Simulation summary

compound; space group; system; method; V/N [Å3/atom]; measured
TaIn7Se20; P1; -; r2SCAN+rVV10; 29; -
BaNb4O11; P6322; -; HSE06 hybrid DFT; 13; -
post-spinel V2CaO4; -; -; r2SCAN meta-GGA; 10; volume = 10.54 Å³/atom (diffraction)
corundum-type indium(III) oxide; -; -; r2SCAN meta-GGA; 13; volume = 12.61 Å³/atom (diffraction)
Pt4DyP3; P4/mmm; -; r2SCAN meta-GGA; 16; -
ThIrGa; P-62m; -; DFT (PBEsol); 20; -
Zn3Al2Se6; C2; -; r2SCAN+rVV10; 23; -
Ni31In; I4/mmm; -; r2SCAN meta-GGA; 11; -
Sn7Co2La3; Cmmm; -; DFT (PBEsol); 24; volume = 24.28 Å³/atom (diffraction)
NiY27B53; P-6m2; -; r2SCAN meta-GGA; 12; -
In2RhSm; Cmcm; -; r2SCAN meta-GGA; 22; volume = 21.79 Å³/atom (diffraction)
Cd5TeS4; I-4m2; -; r2SCAN+rVV10; 27; -
In3Al8Sb13; P1; no spin; HSEsol; 31; -
KCu4Sb2; R-3m; -; r2SCAN meta-GGA; 21; -
CoCaOS; P63mc; -; r2SCAN+U; 17; -
Cd2AuK; Cmcm; -; r2SCAN meta-GGA; 26; -
GaSm3C; Pm-3m; -; r2SCAN meta-GGA; 25; -
Cu23Lu6; Fm-3m; -; r2SCAN meta-GGA; 15; -
PtPdTe3; R-3m; -; r2SCAN+rVV10; 24; -
Co2Al2Si; P-3m1; -; r2SCAN meta-GGA; 13; -
BiInTe; C2/m; -; r2SCAN+rVV10; 35; -
CdHg2Te2Se; Cmc21; -; HSE06+D3; 32; -
Nb4Ru2PdTe12; C2/m; -; r2SCAN+rVV10; 26; -
ZnTmCsTe3; Cmcm; -; r2SCAN+rVV10; 35; volume = 34.86 Å³/atom (153 K, diffraction)
Cu2GeTeS2; Cc; -; r2SCAN+rVV10; 21; -
Sc15OsMo8O48; Fmm2; -; r2SCAN meta-GGA; 12; -
Cu3SiS4; I-42m; -; r2SCAN meta-GGA; 17; -
SrNi2Ga2; I4/mmm; -; r2SCAN meta-GGA; 18; -
Ni2CrTe3; P3m1; -; r2SCAN+rVV10; 22; -
VCrC; P21212; -; r2SCAN meta-GGA; 10; -
Sn2Pd3P; Cmc21; -; r2SCAN meta-GGA; 18; -
Zr2CBi; P63/mmc; no spin; r2SCAN meta-GGA; 19; -